Simulation summary

compound & space group & system & observed & method & remark & result \\
\hline
tetragonal pentaerythritol (C5H12O4) & - & under 2 GPa & - & HSE06+D3 & - & theoretical minimum direct energy gap 7.049 eV; hole eff. mass (directional harmonic avg.) 2.369 mₑ \\
MgTa2O6 & C2/m, No. 12 & in the MgV2O6 lattice & MgTa2O6 (P42/mnm): optical gap = 4.28 eV (at an unstated temperature, from the absorption edge in transmission, on a single crystal) & PBEsol & - & theoretical minimum direct energy gap 4.432 eV \\
Zn2Sc3AlO8 & R-3m & - & - & PBEsol & - & theoretical minimum direct energy gap 3.203 eV \\
Rb2K2ZnP2 & R-3m, No. 166 & uniaxial [1-100] strain of +3.6%, laterally clamped & - & RS-DDH & - & theoretical minimum direct energy gap 1.946 eV \\
Cu2ZnO4 & I4_1/a, No. 88 & +2.4% (001) biaxial strain & - & HSE06 & - & theoretical minimum direct energy gap 1.766 eV \\
SnI3Br & Pmn2_1, No. 31 & - & - & LDA & - & theoretical minimum direct energy gap 1.727 eV \\
Zn7HgSe7Te & P3m1, No. 156 & - & - & revPBE0 & - & theoretical minimum direct energy gap 1.869 eV \\
Mg3Zn3Se5Te & P3m1, No. 156 & in the Cd3Zn3Se5Te lattice & - & SCAN0 & - & theoretical minimum direct energy gap 2.551 eV; median optical transition energy 7.257 eV \\
CaHfN2 & Pmmn & - & - & DD-r²SCANH & - & theoretical minimum direct energy gap 3.170 eV \\
Zn2LaBiO6 & R-3, No. 148 & shear strain of +1.8% between the [11-20] and [1-100] directions & - & GW (G0W0 from r²SCAN) & - & theoretical minimum direct energy gap 3.708 eV \\
Cd4Hg2SeTe5 & Cm, No. 8 & under 3 GPa & - & HSE06 & - & theoretical minimum direct energy gap 1.014 eV \\
In3GaV4O16 & C2, No. 5 & - & - & LDA+U & - & theoretical minimum direct energy gap 1.881 eV \\
C3Se8 & P-1, No. 2 & under 1 GPa & - & HISS & - & theoretical minimum direct energy gap 2.301 eV; hole eff. mass (directional harmonic avg.) 0.864 mₑ \\
Sb2Ga2S3Te3 & R3m, No. 160 & - & - & mBEEF & doubtful: the gap is so narrow that the bands may be crossed or inverted & theoretical minimum direct energy gap 0.433 eV \\
Zn2Ga3AlO8 & R-3m, No. 166 & shear strain of +1.8% between the [1-100] and [0001] directions & - & HSE06@PBE & - & theoretical minimum direct energy gap 4.753 eV \\
PNS2Cl6 & Immm, No. 71 & - & - & r²SCAN+D3(BJ) & - & theoretical minimum direct energy gap 1.775 eV \\
C6HCl2N3O6 & C2, No. 5 & - & - & rVV10 & - & theoretical minimum direct energy gap 2.580 eV \\
Li5PTe & P4/mmm, No. 123 & - & - & LDA & - & theoretical minimum direct energy gap 1.683 eV \\
BaSrAgBi & F-43m, No. 216 & -1% (111) biaxial strain & - & HSE06 & - & theoretical minimum direct energy gap 0.567 eV; E_strain 1.392 meV per atom; direction-averaged in-plane stress σ_ip (positive for tension) -0.583 GPa \\
ordered PbSe0.5Te0.5 & P-3m1, No. 164 & - & PbSe0.5Te0.5 (alloy, Fm-3m): band gap = 0.3 eV (300 K, optical gap) & r2SCAN & - & theoretical minimum direct energy gap 1.164 eV \\
Ne & Fm-3m & - & Ne (Fm-3m): band gap = 21.58 eV (at an unstated temperature, by optical transmission, on a film) & r²SCAN+D3(BJ)-ATM+SOC & - & theoretical minimum direct energy gap 13.20 eV \\
triclinic CaGe2O5 & - & - & - & HSE06 & - & theoretical minimum direct energy gap 4.666 eV \\
Be2AlGaSi2P6 & P1 & - & - & PBEsol & - & theoretical minimum direct energy gap 1.854 eV \\
C13H6S12 & P-1 & - & - & HSE12 & - & theoretical minimum direct energy gap 2.439 eV; hole eff. mass (directional harmonic avg.) 1.283 mₑ \\